Calculated properties

HSE06 run on zircon-type LuVO4 (I41/amd), Ag substituting for Lu, 1 in 6 finished: calculated maximum gap around the Fermi energy = 2.552 eV, calculated energy gap between occupied and unoccupied states = 0.000 eV, net spin magnetization integrated over the cell = 2 μB, maximum local spin moment = 0.624 μB; vs observed: undoped LuVO4 (I41/amd): band gap = 3.76 eV (optical absorption)
r²SCAN run on CaY2Au2CuIn3 (Amm2), (110) surface, 5.4 Å film finished: avg. NN distance r_NN = 2.816 Å, geometric slab thickness excluding atomic radii = 4.513 Å, closest atom–atom distance = 2.619 Å